Simulation summary

Crystal  Symmetry  System  Method  Remark  Result  lab value
HgBiP  P3m1  -  r²SCAN  -  density of states within about 0.2 eV of the Fermi energy 0.228 states/eV per atom  -
NiPdTi5V  Pmm2  -  PBEsol  -  density of states within about 0.2 eV of the Fermi energy 1.112 states/eV per atom  -
La3Sb2Se  P-3m1  -  TM  -  density of states within about 0.2 eV of the Fermi energy 0.357 states/eV per atom  -
CIrV2  R3m  -  HSE06  -  density of states within about 0.2 eV of the Fermi energy 0.245 states/eV per atom; avg. Fermi velocity vF 5.089 10⁵ m/s  -
TaRu3Ge2  P4/mmm  -0.8% uniaxial strain along [001]  LDA  -  density of states within about 0.2 eV of the Fermi energy 0.558 states/eV per atom  -
AgSn4  Ccce  -  PBEsol  doubtful  density of states within about 0.2 eV of the Fermi energy 0.472 states/eV per atom  -
NbMoCo2  Cmmm  -  r²SCAN  -  density of states within about 0.2 eV of the Fermi energy 0.899 states/eV per atom; avg. Fermi velocity vF 4.363 10⁵ m/s; polarization-averaged intraband plasma energy 6.789 eV; direction-averaged resistivity scaling figure of merit (ρ0λ) 5.764 10⁻¹⁶ Ω m²  -
FeGaPb  F-43m  -  HSEsol  not the ground state  density of states within about 0.2 eV of the Fermi energy 0.509 states/eV per atom; spin polarisation of the electronic states near the Fermi level -37.67 %; maximum spin magnetic moment on a single atom 2.849 μB  -
Ge2Ti2VZr  P-4m2  -  LDA  -  density of states within about 0.2 eV of the Fermi energy 0.854 states/eV per atom  -
L12 MnPt3  -  -  LDA+SOC  -  density of states within about 0.2 eV of the Fermi energy 0.916 states/eV per atom; maximum spin magnetic moment on a single atom 3.553 μB; largest single-atom μ_orb (magnitude) 0.022 μB  ordered moment 3.6 μB (for Mn, 77 K, neutron diffraction with magnetization)
BGa3InSb5  R3m  -  BLYP  -  density of states within about 0.2 eV of the Fermi energy 0.079 states/eV per atom  -
C2NbTa2  R-3m  on the lattice of NbV2C2  vdW-DF3-opt1  -  density of states within about 0.2 eV of the Fermi energy 0.297 states/eV per atom  -
Ga2LaRu2  I4/mmm  -  rMS-RPBEl  -  density of states within about 0.2 eV of the Fermi energy 0.747 states/eV per atom  -
AsCu3Se2Te2  C2  +3% uniaxial strain along [001], other dimensions held  LDA  -  density of states within about 0.2 eV of the Fermi energy 0.451 states/eV per atom  -
Nb2W  I4/mmm  -  r²SCAN  -  density of states within about 0.2 eV of the Fermi energy 0.955 states/eV per atom; avg. Fermi velocity vF 5.376 10⁵ m/s; polarization-averaged intraband plasma energy 7.536 eV; free-carrier plasma energy in the ab plane 7.962 eV; c-axis Drude plasma frequency 6.602 eV; direction-averaged resistivity scaling figure of merit (ρ0λ) 5.845 10⁻¹⁶ Ω m²  -
Sb3Sr  C2/m  -  r²SCAN  -  density of states within about 0.2 eV of the Fermi energy 0.059 states/eV per atom  -
SrAl4  I4/mmm  -  WC  doubtful  density of states within about 0.2 eV of the Fermi energy 0.243 states/eV per atom  -
CaLaZn4  F-43m  -  TPSS  -  density of states within about 0.2 eV of the Fermi energy 0.513 states/eV per atom  -
AuGaLaZn2  Imm2  -  optB88-vdW  -  density of states within about 0.2 eV of the Fermi energy 0.615 states/eV per atom  -
ZnAg  R-3m  -  LDA  -  density of states within about 0.2 eV of the Fermi energy 0.275 states/eV per atom; avg. Fermi velocity vF 11.93 10⁵ m/s; polarization-averaged intraband plasma energy 8.872 eV; free-carrier plasma energy in the ab plane 8.579 eV; c-axis Drude plasma frequency 9.430 eV; direction-averaged resistivity scaling figure of merit (ρ0λ) 8.577 10⁻¹⁶ Ω m²  -
Ni3Si (trinickel silicide)  Pm-3m  -  WC  -  density of states within about 0.2 eV of the Fermi energy 0.553 states/eV per atom; avg. Fermi velocity vF 1.510 10⁵ m/s  -
AgF (silver fluoride)  P63/mmc  -  LDA  -  density of states within about 0.2 eV of the Fermi energy 0.452 states/eV per atom; avg. Fermi velocity vF 1.330 10⁵ m/s  -
TiP-type ZrAs  P63/mmc  -  WC  -  density of states within about 0.2 eV of the Fermi energy 0.322 states/eV per atom  -
CaO6Pb2Pt  Cmmm  at 5 GPa  r²SCAN  doubtful  density of states within about 0.2 eV of the Fermi energy 0.138 states/eV per atom  -
3R-tantalum disulfide  -  -3% uniaxial strain along [0001]  LDA  -  density of states within about 0.2 eV of the Fermi energy 0.759 states/eV per atom; avg. Fermi velocity vF 2.916 10⁵ m/s; elastic strain energy 3.409 meV per atom; uniaxial stress (tension positive) -2.086 GPa  -
Al3Ru2Ti  P4/mmm  -  PBEsol  -  density of states within about 0.2 eV of the Fermi energy 0.745 states/eV per atom; G_VRH 88.87 GPa; Hill-averaged Young's modulus 226.3 GPa; elastic stiffness constant C11 283.2 GPa; elastic stiffness constant C12 99.70 GPa; elastic stiffness constant C13 135.2 GPa  -
AuNi2Pb  P4/mmm  -  HSE06  -  density of states within about 0.2 eV of the Fermi energy 0.317 states/eV per atom; avg. Fermi velocity vF 6.608 10⁵ m/s  -
AlCaGaZn2  Imm2  -  MS2  -  density of states within about 0.2 eV of the Fermi energy 0.358 states/eV per atom  -
AlAs4B3  R3m  at 10 GPa  PBEsol+SOC  -  density of states within about 0.2 eV of the Fermi energy 0.093 states/eV per atom  -
ZrTi3Sb2P2  P3m1  -  HSE06  -  density of states within about 0.2 eV of the Fermi energy 0.248 states/eV per atom  -
HfSSe3Ti  P3m1  at 1.5 GPa  rVV10  -  density of states within about 0.2 eV of the Fermi energy 0.188 states/eV per atom  -
AgPtTi  I4mm  on the lattice of TiNiAg  BLYP  -  density of states within about 0.2 eV of the Fermi energy 0.543 states/eV per atom; avg. Fermi velocity vF 3.524 10⁵ m/s  -